Compound; Space group; System; Theory; Remark; Result; measured
WVS3Se; P3m1; neutral V vacancy, 24-atom cell, from the pure elements; DFT (LDA); doubtful: it includes the strain energy of another functional's geometry; ΔE_f 5.38 eV; -
Sn2SeTe; R-3m, no. 166; neutral selenium-site vacancy (V_Se), 28-atom host supercell, chemical potentials taken from the elemental phases; DFT-PBEsol; doubtful; ΔE_f 1.95 eV; -
GeSiO4; P21/c, no. 14; (001) slab, thickness t = 4.7 Å; DFT-PBEsol; -; electron affinity 4.00 eV; -
Au2La; -; thin (110)-oriented layer, about 8 Å thick, with indium in place of the outermost gold; DFT (r2SCAN); -; D(E) averaged from about 0.2 eV below to about 0.2 eV above E_F 0.914 states/eV per atom; -
VYO4; I41/amd, no. 141; (100) slab, thickness t = 3.6 Å; optB86b-vdW; -; calculated electronic band gap 3.31 eV; bulk VYO4 (zircon, I41/amd): band gap = 3.8 eV (single crystal, optical absorption and reflectance)
ZnCd2MgTe4; Cm, no. 8; (010) slab, thickness t = 11.5 Å; DFT-PBE; -; electron affinity 3.81 eV; -
SnSiGe2; Pm, no. 6; antimony on the germanium site (Sb_Ge) (site 4 of 6), x_Sb = 8.33%; DFT (r2SCAN); doubtful; D(E) averaged from about 0.4 eV below to about 0.4 eV above E_F 0.153 states/eV per atom; -
MgZnO2; P4/mmm; (110) surface, 6.4 Å film; PBE+D3; -; electron affinity 3.37 eV; -
AlGaSb2; R3m, no. 160; -; revPBE; -; calculated smallest direct gap 0.260 eV; -
K3Na2Cl5; Immm; (010) surface, 9.1 Å film; DFT-PBEsol; -; "avg. NN distance r_NN 2.925 Å; film thickness t from the outermost nuclear positions 6.228 Å; minimum interatomic distance 2.784 Å"; -
InGaTe5; I-4; -; DFT-PBE; doubtful: it includes the strain energy of another functional's geometry; enthalpy of formation -0.21 eV atom⁻¹; -
W2Mo2Se7Te; Pm; -; PBE+D3(BJ); doubtful; effective mass of electrons 0.57 m₀; -
AlN; -; neutral aluminum-site vacancy (V_Al) in a sheet, 32 atoms per supercell; HSE03; -; valence band maximum below the vacuum level 5.89 eV; -
InAlO3; C2/m; (100) surface, 12.8 Å film; SevenNet-0 (machine-learned potential); -; γ_surf 0.38 J/m²; -
NbTa2C3; P-62m, no. 189; (10-11) slab, thickness t = 5.0 Å; optB88-vdW; -; WF 5.00 eV; -
Hf2SSe2Te; Cm, no. 8; freestanding sheet, 1L nanosheet; DFT (LDA); doubtful: differences from other cells or methods may come from unequal k-meshes, smearings or other settings; D(E) averaged from about 0.2 eV below to about 0.2 eV above E_F 0.104 states/eV per atom; -